Crystal, Symmetry, Case, Functional, Remark, Result, expt.
Mg₃CdO₄, "Cm, #8", -, DFT-PBE, -, formation energy -2.22 eV/atom, -
Ba3HfTi2O9, P-3m1, -, MACE-MPA-0 (machine-learned potential), without LO-TO splitting, highest zone-center phonon 745 cm-1, -
FeS, "R3̄m, #166", using the MnS cell parameters, DFT-PBEsol, -, magnetic moment 0.00 μB/atom, -
spinel Sn₃N₄, "Fd3̄m, #227", 12 GPa, DFT-r2SCAN, -, electron effective mass 0.15 m_e, -
AuCu3-type In₃Sc, "Pm3̄m, #221", -, DFT-PBE, -, volume 23.1 Å³/atom, volume 22.18 Å³/atom (diffraction)
BaMnSe2O7, Ama2, -, DFT-r2SCAN, -, magnetic moment 0.00 μB/atom, -
AlGaP₂, "P3m1, #156", -, MACE-MPA-0+D3(BJ) (machine-learned potential), -, volume 20.3 Å³/atom, -
TaYO₄, "P4̄m2, #115", -, GW (G₀W₀@PBE), -, computed band gap 3.62 eV, TaYO4 (phase not stated): optical gap 5.2 eV (luminescence excitation spectrum)
GaInAl₂O₆, "R3, #146", -1.6% uniaxial strain parallel to [112̄0], DFT-PBEsol, -, lattice constant a 5.025 Å; lattice constant c 13.39 Å; density 5.756 g/cm³; mean distance to the nearest neighbour 1.901 Å; shortest distance from In to its first shell of neighbours 2.063 Å; longest distance from In to its first shell of neighbours 2.304 Å, -
Fe₂BiTiO₆, "R3, #146", -, DFT-PBEsol, -, formation energy -1.74 eV/atom, -
Mo₃WTe₈, "Pm, #6", -, MACE-MPA-0 (machine-learned potential), doubtful: it includes the strain energy of another functional's geometry, formation energy -0.24 eV/atom, -
Zn₂SSe, "Cm, #8", [001]–[010] shear strain: +1.8%, DFT-PBEsol, -, hole mass (harmonic mean over directions) 0.359 m_e; energy relative to the unstrained cell 0.619 meV/atom; shear stress 0.535 GPa, -